DFT results

BaHfAs2O8 [P-3] by PBEsol -> formation energy -2.3 eV/atom
spinel GeCu₂O₄, point defect Ir_Cu, 1 in 8 by r2SCAN+rVV10 (remark: doubtful: it includes the strain energy of another functional's geometry) -> substitution energy 2.5 eV
Ga3AlN4 [R3m], (11-20) surface, 7.9 Å film by HSEsol+SOC -> calculated band gap 2.9 eV [lab value: Ga3AlN4 (alloy, P63mc): band gap = 3.95 eV (film, 106 nm, 300 K, spectroscopic ellipsometry)]
Sc3As2Se [C2/m], Sn substituting for As, 1 in 10 by r2SCAN -> substitution energy 2.3 eV
Mg2SiO4 [P-3m1], Co substituting for Si, 1 in 6 by RS-DDH (remark: doubtful) -> calculated widest gap near the Fermi level 5.024 eV [lab value: undoped Mg2SiO4 (forsterite, Pnma): band gap = 8.8 eV]
Ba3Mg2Zn [P4/mmm], (110) surface, 11.6 Å film by HSE06 (remark: doubtful: it includes the strain energy of another functional's geometry) -> surface energy 0.4 J/m2
monoclinic Ti₅Co₆Cu [C2/m, monoclinic], neutral point defect V_Co (13-fold site), 24-atom cell, from the pure elements by LDA (remark: doubtful: it includes the strain energy of another functional's geometry) -> formation energy 1.1 eV
tetragonal Mn₂FeCo [I4̄m2, tetragonal], neutral point defect V_Mn (site 2 of 2), 32-atom cell by PBEsol (remark: doubtful) -> mean outward shift of the defect site's first shell of neighbours -0.034 Å, largest shift of a host atom 0.060 Å
CeSn3S8 [Pm-3m] by MS1 (remark: doubtful: the cell and its end members may not have kept one structure) -> energy of mixing from CeS2 and SnS2 in the Fm-3m structure 13.54 meV/atom
orthorhombic Pb₆SSe₃Te₂ [Pmm2, orthorhombic], point defect Bi_Pb (site 1 of 6), 1 in 24 by r2SCAN (remark: doubtful) -> substitution energy 1.0 eV
orthorhombic Ca₅Zn₂Al [Fmmm, orthorhombic], point defect Hg_Zn, 1 in 8 by LDA (remark: doubtful: it includes the strain energy of another functional's geometry) -> substitution energy -0.9 eV
tetragonal Pt₄PdCu₄ [I4/mmm, tetragonal] by PET-OMAD-S (machine-learned potential) -> bulk modulus 209 GPa
h-TiAl₂, point defect Pb_Al (site 3 of 3), 1 in 24 by r2SCAN -> lattice constant a 3.939 Å, lattice constant b 12.17 Å, lattice constant c 3.998 Å, mean distance from the doped site to its 12 nearest neighbours 2.904 Å, change in volume per atom 1.720 %
monoclinic InSnO₂ [C2/m, monoclinic] by r2SCAN -> bulk modulus 121 GPa
1T-SnS₂, point defect Bi_Sn, 1 in 9 by optB88-vdW (remark: doubtful) -> net spin moment of the cell 0.000 μB, largest spin moment on one atom 0.000 μB
tetragonal Y₂IrPt₃Al₄ [P4̄m2, tetragonal], neutral point defect V_Y, 40-atom cell by r2SCAN -> mean outward shift of the defect site's first shell of neighbours -0.011 Å, largest shift of a host atom 0.082 Å